Simulation summary

Compound & Symmetry & Case & Method & Volume per atom [Å³/atom] & expt. \\
\hline
Ta2O5 & No. 25 & uniaxial strain ε = -1.6% along [010] & GGA-PBE & 12.6 & unstrained Ta2O5 (Pmmm): volume = 12.73 Å³/atom (diffraction) \\
BaSrZr2O6 & No. 123 & 67% unlike-species pairs, P4/mmm ordering & rigid-ion Morse (force field) & 14.6 & - \\